When cupric oxide [P4₂/mmc] (+3% biaxial strain in the (100) plane) is calculated with GGA-PBEsol, the calculated band gap is 0.0 eV.
When Au7Ga [Fm-3m] is calculated with HSE, the calculated band gap is 0.0 eV.
We ran r2SCAN0 on zirconium germanate [Cmmm] (at 4 GPa) and found that its calculated band gap is 4.4 eV.
When AuZn [Pnma] is calculated with LDA, the calculated band gap is 0.0 eV. In experiments on AuZn (CsCl type, Pm-3m), the band gap is 0 eV (a metal, no gap).
When Sr₂BiSbO₆ [R-3] (at 2 GPa) is calculated with HISS, the calculated band gap is 3.9 eV.
We ran HSEsol on Al₂BiSbTe₄ [P2/m] (at 3 GPa) and found that its calculated band gap is 0.0 eV.
When ZrTiCu [P4/nmm] is calculated with GGA-PBEsol, the calculated band gap is 0.0 eV.
When RhAg2Zn4 [I4/mmm] is calculated with HSE, the calculated band gap is 0.0 eV.
When LiIrS₂ [P-3m1] is calculated with evGW0@r2SCAN, the calculated band gap is 2.0 eV.
When ScGaAl₂N₄ [Cmmm] (+2% biaxial strain in the (100) plane) is calculated with HSE, the calculated band gap is 3.5 eV.
We ran optB86b-vdW on ScHf₂NbO₈ [I-4] and found that its calculated band gap is 3.3 eV.
We ran r²SCAN on silver thiophosphate [P-43m] and found that its calculated band gap is 0.4 eV. As measured, Ag3PS4 (Pmn21) has a band gap of 2.43 eV (powder, diffuse reflectance).
When Sr₂CaSnTe₂Se₂ [P2/m] (+2.4% shear strain between [001] and [010]) is calculated with GGA-PBEsol, the calculated band gap is 1.6 eV.
When Cu₂GeSSe₂ [Cmc2₁] is calculated with GGA-PBEsol (remark: doubtful: the gap is so narrow that the bands may be crossed or inverted), the calculated band gap is 0.1 eV.
When InCu₂Sb [R-3m] is calculated with r2SCAN+rVV10, the calculated band gap is 0.0 eV.
We ran PBEsol+DMFT on YMo₂Al₄ [I4/mmm] and found that its calculated band gap is 0.0 eV.
When Mg₃Zn₃S₄Se₂ [P3m1] is calculated with HSE, the calculated band gap is 2.9 eV.
We ran DD-RSH-CAM on RbCsPtF₆ [P312] and found that its calculated band gap is 10.0 eV.
We ran LDA+U on TiV₂MoO₆ [R3] (+2.4% biaxial strain in the (11-20) plane) and found that its calculated band gap is 0.0 eV.
When B4N3P [Pm] is calculated with HSE, the calculated band gap is 1.9 eV.
When Mo₃TiC₄ [Cmmm] (on the lattice of Nb3TiC4) is calculated with optB86b-vdW, the calculated band gap is 0.0 eV.
When BaAuGe [P-6m2] is calculated with HSE, the calculated band gap is 0.0 eV.
When ZnCd₂C₃N₆ [C2/m] is calculated with optPBE-vdW, the calculated band gap is 2.2 eV.
We ran DD-r2SCANH on cubic silicon nitride (+1.5% uniaxial strain along [111]) and found that its calculated band gap is 5.3 eV. Measurements on unstrained Si3N4 (c (cubic), Fd-3m) find a band gap of 4.8 eV.